First-principles data

Vanadium on the silicon site in CsCl-type SiRu (Pm3̄m) (1 of 16 replaced) was studied in PW91, where its density of states within about 0.4 eV of the Fermi level equals 0.258 states/eV per atom, its spin polarisation near the Fermi level equals 36.15 %, its net spin moment of the cell equals 0.994 μB and its largest spin moment on one atom equals 0.909 μB.

Within DFT (PBEsol), Fe₂PtNi₉ (P4/mmm) (remark: doubtful: it includes the strain energy of another functional's geometry) is found to have an energy of formation of -0.1 eV per atom.

The (100) surface of monoclinic AlNbO4 (C2/m) (5.8 Å film) was studied in DFT (PBE), where its ionization potential equals 7.5 eV.

ordered Hf₀.₅Ti₀.₅N (P4/mmm) was studied in DFT (PBEsol), where its energy of formation equals -1.9 eV per atom.

ScTiFe₂O₆ (R3) was studied in MACE-MPA-0 (machine-learned potential) (remark: not the ground state), where its shear modulus (Hill average) equals 44.65 GPa, its Young's modulus (Hill average) equals 122.5 GPa, its highest zone-centre vibration of the computed cell equals 623.9 cm⁻¹, its energy of mixing from TiFeO3 and ScFeO3 in the R32 structure equals -14.14 meV/atom, its Poisson's ratio (Hill average) equals 0.372 and its longitudinal speed of sound in a polycrystal equals 7.031 km/s.

Chromium on the manganese site (Cr_Mn) in MnFeCoNi₅ (P4/mmm) (1 of 4 replaced) was studied in DFT (PBEsol), where its density of states within about 0.4 eV of the Fermi level equals 0.989 states/eV per atom, its spin polarisation near the Fermi level equals -6.90 %, its net spin moment of the cell equals 37.56 μB and its largest spin moment on one atom equals 3.113 μB.

Sb substituting for Si (site 2 of 2) in NbSiC2 (Cm) (under +1.2% of biaxial strain in the (11-20) plane (on the ordered crystal's own axes), 25% Sb) was studied in DFT (PBE), where its lattice constant a equals 5.642 Å, its lattice constant b equals 3.289 Å, its lattice constant c equals 11.15 Å, its mean distance from the doped site to its 4 nearest neighbours equals 2.123 Å and its change in volume per atom equals 2.933 %.

Within AM05, HgTiN₂ (P3m1) is found to have an elastic constant C33 of 253.9 GPa, an elastic constant C44 of 17.52 GPa, a Poisson's ratio (Hill average) of 0.395, a longitudinal speed of sound in a polycrystal of 4.665 km/s, a transverse speed of sound in a polycrystal of 1.941 km/s and an elastic Debye temperature of 270.3 K.

Within DFT (PBE), a beta-tin nitride(0001) slab (P6₃/m) (8.6 Å thick) is found to have an ionization potential of 5.8 eV. In experiments on Sn3N4 (Fd-3m), the ionisation energy is 5.9 eV (film).

Neutral hafnium on the zirconium site (Hf_Zr) in ordered Hf₀.₅Zr₀.₅O₂ (P4̄m2) (24-atom supercell) was studied in WC, where its theoretical widest gap near the Fermi level equals 4.253 eV and its theoretical gap between filled and empty levels equals 4.253 eV.

A (110)-oriented surface of stishovite (silica) (14.8 Å thick) was studied in DFT (r2SCAN), where its theoretical band gap equals 4.7 eV. In the lab, bulk SiO2 (P42/mnm) shows an optical gap of 8.75 eV (single crystal, 290 K, optical absorption threshold).

An ultrathin sheet of CaBiS₂F (P4/nmm) (1-layer-thick film) was studied in PBE+D3, where its mean electron mass equals 0.10 electron masses.

Bismuth on the selenium site (Bi_Se) (next to 3 Mo) in NbMoSe₄ (P6̄m2) (6.25% Bi-doped) was studied in r2SCAN+D3(BJ) (remark: doubtful), where its density of states within about 0.4 eV of the Fermi level equals 0.493 states/eV per atom.

The (11-20) surface of NiPt (R-3m) (6.7 Å film) was studied in DFT-LDA, where its density of states within about 0.2 eV of the Fermi level equals 1.735 states/eV per atom, its spin polarisation near the Fermi level equals -55.72 % and its largest spin moment on one atom equals 0.845 μB.

Within DFT (PBE), an ordered GaP₀.₅As₀.₅(112̄0) slab (R3m) (9.7 Å thick) (remark: doubtful: it includes the strain energy of another functional's geometry) is found to have a surface energy of 0.6 J/m².

Within DFT (r2SCAN), In₂GaN₃ (P3m1) is found to have a theoretical widest gap near the Fermi level of 0.355 eV and a theoretical gap between filled and empty levels of 0.355 eV.

TiTaSiGe (Cm) was studied in DFT (PBE), where its theoretical band gap equals 0.0 eV.

rhombohedral barium titanate was studied in DFT (PBE), where its theoretical band gap equals 2.6 eV. In experiments on BaTiO3 (P4mm), the band gap is 3.23 eV.

Within vdW-DF-C09, an ultrathin sheet of chromium(III) oxychloride (Pmmn) (2 ML) is found to have a net moment of 1.0 μB per atom.

Manganese on the cobalt site (Mn_Co) in epsilon-cobalt monosilicide (1 of 16 replaced) was studied in DFT (PBE), where its lattice constant a equals 4.438 Å, its mean distance from the doped site to its 13 nearest neighbours equals 2.545 Å and its change in volume per atom equals 0.536 %.

Within DFT (PBEsol), the (100) surface of TiO2-II (Pbcn) (4.5 Å film) is found to have an ionization potential of 7.9 eV. In experiments on TiO2 (anatase, I41/amd), the ionisation energy is 7.3 eV (valence band maximum relative to vacuum).

an ordered Na₀.₅K₀.₅Cl(112̄0) slab (R3̄m) (4.3 Å thick) was studied in DFT-LDA, where its electron affinity equals 2.0 eV.

Within r2SCAN+rVV10, Nb₂SeS₃Br₄ (Cm) (remark: doubtful: it includes the strain energy of another functional's geometry) is found to have an energy of formation of -1.1 eV per atom.

An ultrathin sheet of α-germanium monosulfide (1-layer-thick film) was studied in DFT-LDA, where its electron affinity equals 3.7 eV. When GeS (Pnma) is measured, the electron affinity is 4.11 eV (photoemission ionisation energy minus band gap).